Within GAM, Ca4P2ClBr [P2/m] (remark: without LO-TO splitting) is found to have a highest zone-center phonon frequency of 297 cm-1. Within PET-MAD-S 1.6 (machine-learned potential), SnGe3Pb8 [P3m1] is found to have an elastic constant C44 of 12.50 GPa, a Poisson's ratio (Hill average) of 0.336, a longitudinal speed of sound in a polycrystal of 2.754 km/s, a transverse speed of sound in a polycrystal of 1.368 km/s and an elastic Debye temperature of 138.1 K. Within r²SCAN, Ti2Ir2BiSb [P-4m2] (in the unit cell of Hf2Ir2BiSb) is found to have a calculated band gap of 0.99 eV. Y4NO3 [Pm-3m] was studied in SevenNet-0 (machine-learned potential), where its longitudinal speed of sound in a polycrystal equals 6.471 km/s, its transverse speed of sound in a polycrystal equals 3.507 km/s and its elastic Debye temperature equals 481.0 K. Within r²SCAN, Ga3AlN3Sb [Cm] (+2.4% biaxial strain in the (001) plane, other dimensions held) (remark: without LO-TO splitting) is found to have a highest zone-center phonon frequency of 567 cm-1. Cd3TiRh4 [P4/mmm] was studied in TM, where its formation energy equals -0.34 eV/atom. Within LAK, Cu2HgSnSe2Te2 [Fmm2] is found to have a density of states within about 0.4 eV of the Fermi level of 0.136 states/eV per atom. Within HSE, ZrRh2Cu [P4/mmm] is found to have an elastic constant C13 of 161.8 GPa, an elastic constant C33 of 292.9 GPa, an elastic constant C44 of 103.3 GPa, a Poisson's ratio (Hill average) of 0.304, a longitudinal speed of sound in a polycrystal of 5.565 km/s and a transverse speed of sound in a polycrystal of 2.952 km/s. ZrMoN2 [P312] was studied in TPSS, where its volume equals 11.2 Å³/atom. Within r²SCAN, PbAl2ZrO6 [P-3m1] is found to have a lattice constant a of 3.456 Å, a lattice constant c of 11.81 Å, a density of 6.096 g/cm³ and a mean distance to the nearest neighbour of 1.928 Å. Within B3PW91, GeBi4Te7 [P-3m1] (+3% [1-100]/[0001] shear strain) is found to have a calculated band gap of 1.34 eV. Experimentally, unstrained GeBi4Te7 (layered, alternating Bi2Te3 quintuple and GeBi2Te4 septuple layers, PbBi4Te7 type, P-3m1) has a band gap of 0.17 eV (single crystal, 23 K, ARPES). V3In [Pm-3n] (at a pressure of 6 GPa) was studied in HSE, where its lowest optical phonon at the zone centre (negative if imaginary) equals -53.73 cm⁻¹. Within HISS, MgSiO3 post-perovskite [Cmcm] (+3.38% [010]/[100] shear strain) is found to have a calculated smallest direct gap of 8.622 eV, an energy relative to the unstrained cell of 2.377 meV/atom and a shear stress of 2.808 GPa. Experiment gives unstrained MgSiO3 (enstatite, Pbca) a band gap of 8.8 eV (300 K, normal-incidence specular reflectance). Within PET-MAD-S 1.6 (machine-learned potential), KAgCaSeS [P-1] is found to have a volume of 30.3 Å³/atom. Rb2NaInCl4 [P2/m] was studied in r²SCAN (remark: without LO-TO splitting), where its highest zone-center phonon frequency equals 167 cm-1. Within rVV10, Zr2SSe2Te [Pm] (+1.6% [001] uniaxial strain) is found to have a volume of 27.4 Å³/atom.